- NiAs-type AuSn: DFT (r2SCAN) formation energy per atom -0.13 eV per atom; vs experiment: formation enthalpy -30.1 kJ/mol (NiAs type, 298 K)
- Rb$_3$BiO$_3$(100) surface in P2$_1$3: DFT (r2SCAN) γ$_{surf}$ 0.32 J/m²
- Sc$_2$Zr$_7$N$_{10}$ in P6$_3$/mmc: DFT (r2SCAN) formation energy per atom -1.86 eV per atom
- Cu$_3$HfSe$_4$ in P-43m: DFT (r2SCAN) mean atomic volume 23.0 Å³ per atom
- HfTi$_2$SiC$_2$ in P6$_3$/mmc: DFT (r2SCAN) mean atomic volume 12.9 Å³ per atom
- copper selenophosphate(213) surface in I-42m: r²SCAN+rVV10 (remark: may be polar) γ$_{surf}$ 0.54 J/m²
- tin selenide in Imm2: r²SCAN+rVV10 D$_{calc}$ 6.08 g cm⁻³, cohesive energy 3.52 eV per atom, density of states at the Fermi energy 0.01 per eV per atom; vs experiment: SnSe (Pnma): density 6.179 g/cm³ (273 K), cohesive energy 619 kJ/mol, or 3.21 eV per atom (heats of formation)
- Zn$_5$BeGa$_2$Al$_{10}$O$_{24}$ in C2, carriers: electrons: hybrid DFT (HSE06) smallest principal electron effective mass (HSE06) 0.38 m0, largest principal electron effective mass (HSE06) 0.47 m0, assured m*$_{DOS}$,e (HSE06) 0.40 m0, HSE06 Fermi surface complexity factor for electrons 1, assured HSE06 conduction-band complexity factor 1, min[E$_{CB2}$(k) − E$_{CB1}$(k)] for k near the CBM (HSE06) 1.49 eV
- Ba31Se32 in Amm2: r²SCAN+rVV10 modulus of elasticity in shear 21 GPa, Young's modulus (Y) 53 GPa
- Li$_{15}$IrNb$_2$O$_{15}$ in C2/m: DFT (r2SCAN) mean atomic volume 9.6 Å³ per atom
- BiSn$_5$Se$_6$(100) surface in P2$_1$/m: rev-vdW-DF2 WF 3.98 eV
- LaCu$_3$Ni$_4$O$_{12}$ in Im-3: DFT (r2SCAN) bulk modulus B$_0$ 217 GPa
- skippenite (Bi$_2$TeSe$_2$): hybrid DFT (HSE06) calculated smallest valence-to-conduction band separation at the same k-point 1.19 eV; vs experiment: Bi2TeSe2 (alloy, R-3m): band gap 0.25 eV (ARPES at 10-80 K)
- Hf$_3$ZnO(150) surface in Cmcm: DFT (r2SCAN) WF 3.74 eV
- Ta6CN2 in P312: DFT-PBEsol formation energy per atom -0.94 eV per atom
- Ti$_3$NbB$_4$(001) surface in Amm2: the study of adsorption in BEEF-vdW (on RPBE's structures) BEEF-vdW ensemble spread of the H* binding energy 0.08 eV
- Ti3TaOs5Ge in P21/m, (102) surface: DFT (r2SCAN) γ$_{surf}$ 2.75 J/m²
- Ti$_2$NbC$_2$ in C2/c: DFT (r2SCAN) modulus of elasticity in shear 129 GPa, Young's modulus (Y) 317 GPa
- Ba$_6$Ta$_5$O$_{18}$(0001) surface in R-3m: DFT (r2SCAN) (remark: on (0001), next to O and Ta) adsorption energy ΔE$_{ads}$ of H$_2$ dissociated into neighboring fragments, calculated with r2SCAN 1.90 eV
- NiTi$_{11}$O$_{24}$ in C222: r²SCAN+U formation energy per atom -3.05 eV per atom
- ScHfC in Pnma: DFT (r2SCAN) formation energy per atom -0.59 eV per atom
- CdS$_2$ in Pbca: r²SCAN+rVV10 D$_{calc}$ 4.59 g cm⁻³, ΔE vs. competing phases 46 meV atom⁻¹, cohesive energy 2.97 eV per atom
- Al16GeSb15 in I-43m, (110) surface: the study of adsorption in HSE06 (starting from r²SCAN's structures) (remark: on one of two sides that nearly tie) chlorine adsorption energy calculated with the HSE06 hybrid functional -1.23 eV
- ZnHfTa$_2$O$_8$(110) surface in P-42$_1$m: band alignment (HSE06, as a correction to r²SCAN) HSE06 conduction band offset relative to cubic SiC 0.58 eV, HSE06 VBO for holes coming from cubic SiC 1.79 eV, lowest carrier injection barrier from cubic-phase SiC calculated with HSE06 for the lowest-energy facet 0.58 eV